When orthorhombic Tb4GaSbS9 in Aea2, #41 is calculated with BLYP, the volume is 24.1 Å³ per atom. When Tb4GaSbS9 (Aea2) is measured, the volume is 21.94 Å³/atom (293 K, diffraction).

We ran OFR2 on body-centered cubic Mo and found that its volume is 15.4 Å³ per atom. Experiment gives it a volume of 15.59 Å³/atom (diffraction).